With HSE06, we obtain for MgAuZn2Se4 [I-42m] a calculated VBM–CBM gap of 0.00 eV.
With PBEsol, we obtain for C3 N6 Sc2 [R3̄c] a calculated VBM–CBM gap of 3.25 eV.
Calculations on Ca2 Nb1 O6 Sc1 [Fm3̄m] with HISS yield a calculated VBM–CBM gap of 5.08 eV.
With PBEsol, we obtain for Cd1 S2 Se1 Te1 Zn3 [Amm2] a calculated VBM–CBM gap of 0.74 eV.
With optB86b-vdW, we obtain for Cd3 In2 S8 Zn2 [F222] a calculated VBM–CBM gap of 1.15 eV.
Calculations on Pt2 Si1 Sn1 Zr2 [R3m] (fixed Zr₂Pt₂GeSi cell) with HSE06 yield a calculated VBM–CBM gap of 1.55 eV.
Calculations on Cl6 Hf1 Hg1 [R3̄] (+1.5% uniaxial deformation along [0001]) with HISS yield a calculated VBM–CBM gap of 3.96 eV.
With HSEsol, we obtain for Nb4 Ta3 [I4/mmm] (-1.5% (110) biaxial strain) a calculated VBM–CBM gap of 0.00 eV.
Calculations on Co1 Cu6 Ni2 Pt3 [C2/m] with PBEsol+DMFT yield a calculated VBM–CBM gap of 0.00 eV.
With GW (G₀W₀@HSE06), we obtain for Al5 N2 P3 [R3m] a calculated VBM–CBM gap of 1.24 eV.
With evGW0@r2SCAN, we obtain for yttrium pyrogermanate [C2/m] (+2% (001) biaxial strain) a calculated VBM–CBM gap of 6.62 eV.
Calculations on AlInGa2S4Se2 [P1] with HSE06 yield a calculated VBM–CBM gap of 1.66 eV.
With HSE06, we obtain for Mo3W [Fm-3m] a calculated VBM–CBM gap of 0.00 eV.
Calculations on C₂H₃AgClN [P2₁/m] (at a pressure of 4.5 GPa) with evGW0@PBEsol yield a calculated VBM–CBM gap of 5.18 eV.
Calculations on ZnB2O4 [C2/c] with r2SCANh yield a calculated VBM–CBM gap of 6.21 eV.
With HSE06, we obtain for Cd3 Hg2 Se7 Zn2 [R3m] a calculated VBM–CBM gap of 0.84 eV.
Calculations on Mo1 Pt1 Ti2 [Fm3̄m] with vdW-DF2 yield a calculated VBM–CBM gap of 0.00 eV.
With HISS, we obtain for Ca2 H1 N2 [C2/c] (fixed Ba₂N₂H cell) a calculated VBM–CBM gap of 0.00 eV.
Calculations on Br4 In2 Na1 Rb1 [P2/m] with HSE06 yield a calculated VBM–CBM gap of 3.03 eV.
With HSE12s, we obtain for Ir4 Mg1 Y1 [F4̄3m] a calculated VBM–CBM gap of 0.00 eV.
Calculations on Au1 Co1 Pd2 [P4/mmm] with r²SCAN yield a calculated VBM–CBM gap of 0.00 eV.
Calculations on SrIn2O4 [Pnma] (-0.8% biaxial strain in the (001) plane) with HSE06 yield a calculated VBM–CBM gap of 3.56 eV. Experimentally, unstrained SrIn2O4 (tunnel structure, Pnma) has a band gap of 3.6 eV.
Calculations on Mo1 Pt4 V1 [Pmmm] (fixed NbMoPt₄ cell) with r²SCAN yield a calculated VBM–CBM gap of 0.00 eV.
Calculations on Cd5 S3 Se2 [I4̄m2] (+2% uniaxial deformation along [001]) with HSE06 yield a calculated VBM–CBM gap of 1.69 eV.
With LDA, we obtain for fluorite-type cobalt disilicide [Fm3̄m] (biaxially strained by +2% in the (001) plane, cell otherwise fixed) a calculated VBM–CBM gap of 0.00 eV.
With HSE06, we obtain for As1 B2 Ga2 P1 Sb2 [C2] a calculated VBM–CBM gap of 0.83 eV.
With HSE06, we obtain for lithium antimonide [Fm3̄m] (shear strain of +1.2% between the [110] and [001] directions) a calculated VBM–CBM gap of 1.17 eV. Experimentally, unstrained Li3Sb (β, Fm-3m) has a band gap of 1.25 eV.
Calculations on Nb1 Se4 Zr1 [I4̄m2] (-1% uniaxial deformation along [001]) with TASK yield a calculated VBM–CBM gap of 0.00 eV.
Calculations on Ra2AuInO4 [P4/mmm] (+0.75% biaxial strain in the (110) plane) with B3PW91 (remark: doubtful: the step to a band edge, which was taken from another method's bands, may not hold here) yield a calculated VBM–CBM gap of 2.95 eV.
With HSE12+SOC, we obtain for C1 Ti1 Zr1 [P6̄2m] a calculated VBM–CBM gap of 0.00 eV.
Calculations on Ba2BiTaO6 [C2/m] (+3% biaxial strain in the (100) plane) with r²SCAN yield a calculated VBM–CBM gap of 2.79 eV. In experiments on Ba2BiTaO6 (R-3), the band gap is 3.2 eV (film, 40 nm, optical absorption).
With HSEsol, we obtain for NaInS2 [R-3m] a calculated VBM–CBM gap of 2.74 eV. In experiments on NaInS2 (R-3m), the band gap is 2.3 eV.